Computed values

- Sr2CaMoO6 [Fm-3m, no. 225], at 3 gigapascals: DFT (PBE) (remark: doubtful) orientationally averaged effective hole mass (harmonic average) 1.578 m₀
- Bi2O2Te (bismuth oxytelluride) [I4/mmm, no. 139]: DFT (PBE) (remark: without LO-TO splitting) top zone-centre optical mode 382 cm-1
- Ti4C3N [R-3m, no. 166]: DFT (PBEsol) volume per atom 9.8 Å^3/atom
- Ba2BiTaS6 [Fm-3m], at 4 GPa: DFT (PBEsol) lattice parameter along the a axis 9.963 Å, density 5.755 g/cc, average nearest-neighbor distance 2.628 Å
- RuCoB2 [I-4m2, no. 119], in the unit cell of FeCoB2: DFT (PBEsol) D(E) averaged from about 0.2 eV below to about 0.2 eV above E_F 0.573 states/eV per atom
- TiSTe, free-standing 2D crystal, in the unit cell of HfSTe: DFT (PBEsol) work function 5.28 eV
- double perovskite cesium sodium lanthanum chloride: r²SCAN+rVV10 calculated VBM–CBM gap 5.33 eV
- Fe3Co2Ni [Cmmm, no. 65], +1.5% biaxial strain parallel to (010): EAM (force field) (remark: doubtful: it relaxed to a cell whose proportions differ from the given one's by over 8%) volume per atom 11.6 Å^3/atom
- CuInPI [I212121], +4.5% shear strain between [010] and [001]: revPBE (remark: doubtful: the differences between the cells may be largely numerical noise or rounding) electron band mass 0.07 m₀
- zinc-blende ZnS [F-43m], +1.6% uniaxial strain along [001]: DFT (PBE) orientationally averaged effective hole mass (harmonic average) 0.365 m₀, strain energy per atom 0.837 meV/atom, uniaxial tensile stress (negative in compression) 0.918 GPa [measured: unstrained ZnS (zincblende, F-43m): hole mass 0.59 m_e (300 K)]
- Ga3PAsSb [P3m1, no. 156], in the unit cell of In3PAsSb: PET-OMat-S (machine-learned potential) bulk modulus B_0 15 GPa
- ZnAl [R-3m], on the lattice of CdAl: optB88-vdW (remark: without LO-TO splitting) top zone-centre optical mode 114 cm-1
- Cu2ZnZrSe4 [I-42m, no. 121]: PET-MAD-S 1.6 (machine-learned potential) lowest optical phonon frequency at Γ (imaginary shown as negative) 48.49 cm-1
- α-cobaltous sulfate, ε_biax = +2.4% in the (100) plane, all other strains zero: DFT (PBE) largest local magnetic moment (spin contribution) 2.510 Bohr magnetons, strain energy per atom 4.640 meV/atom, half-trace of the in-plane stress tensor (compression negative) 2.715 GPa [measured: unstrained CoSO4 (CrVO4 type, Cmcm): ordered moment 3.3 μB (for Co)]
- K2CaC2O6 [R-3m]: PBEsol+D3 electron band mass 1.07 m₀
- Pb4Ti2Sb2O13 [Imm2, no. 44], +0.75% biaxial strain parallel to (100): DFT (PBE) calculated direct gap E_g,dir 1.951 eV
- PtNiSi3 [P3m1, no. 156]: DFT-LDA D(E) averaged from about 0.2 eV below to about 0.2 eV above E_F 0.445 states/eV per atom
- WVS2Se2 [P3m1, no. 156]: PBE+D3(BJ) density 6.931 g/cc, average nearest-neighbor distance 2.417 Å, lattice parameter along the a axis 3.214 Å, unit-cell edge length c 12.24 Å, mean distance d_avg of the 6 nearest atoms from the V site 2.409 Å
- Cu2NiSn [Cmcm, no. 63], -1% biaxial strain parallel to (001): DFT (PBE) lattice parameter along the a axis 5.315 Å, unit-cell edge length b 9.523 Å, unit-cell edge length c 4.371 Å, density 9.141 g/cc, average nearest-neighbor distance 2.582 Å, shortest center-to-vertex distance in the Ni coordination polyhedron 2.620 Å
- ordered Ga0.5Al0.5N [P3m1, no. 156], +1% biaxial strain parallel to (0001): HSE06 hybrid DFT calculated direct gap E_g,dir 4.051 eV
- MgZn2O3 [Cm, no. 8], -1% biaxial strain parallel to (010): HSE06@PBE calculated direct gap E_g,dir 3.169 eV [measured: MgZn2O3 (alloy, P63mc): band gap 3.99 eV (film, optical transmission)]
- ordered W0.25Mo0.75S2 [Pmm2, no. 25]: GW (G₀W₀@PBE) calculated direct gap E_g,dir 1.868 eV
- Ga4PN3 [P-43m, no. 215], at 15 gigapascals: DFT (PBE) volume per atom 12.6 Å^3/atom
- filled skutterudite BaFe4Sb12: DFT (PBE) total magnetic moment per atom 0.11 μB per atom
- GeSi2O6 [C2, no. 5], under uniaxial strain of +1.6% in the [100] direction: MACE-MPA-0 (machine-learned potential) strain energy per atom 0.770 meV/atom, uniaxial tensile stress (negative in compression) 1.137 GPa
- Hg3SeTe2 [P-3m1, no. 164]: DFT (PBEsol) volume per atom 25.7 Å^3/atom
- EuRuSi [Pnma, no. 62]: PBE+U ΔE_f -0.41 eV/atom
- ordered Zr0.25Ti0.75Si0.5Ge0.5 [Pm, no. 6], at 16 gigapascals: r2SCAN meta-GGA calculated VBM–CBM gap 0.00 eV
- vacancy-ordered double perovskite cesium chlorostannate: r2SCAN meta-GGA bulk modulus B_0 12 GPa
- MgCu2 [Fd-3m], at 5 GPa: PW91 D(E) averaged from about 0.2 eV below to about 0.2 eV above E_F 0.409 states/eV per atom
- TaMoS2Te2 [P3m1, no. 156], +0.8% biaxial strain parallel to (0001): PBE+D3(BJ) volume per atom 21.4 Å^3/atom
- CuAu-ordered GaAs0.5P0.5: r2SCAN meta-GGA lattice parameter along the a axis 3.929 Å, unit-cell edge length c 5.559 Å, density 4.747 g/cc, average nearest-neighbor distance 2.393 Å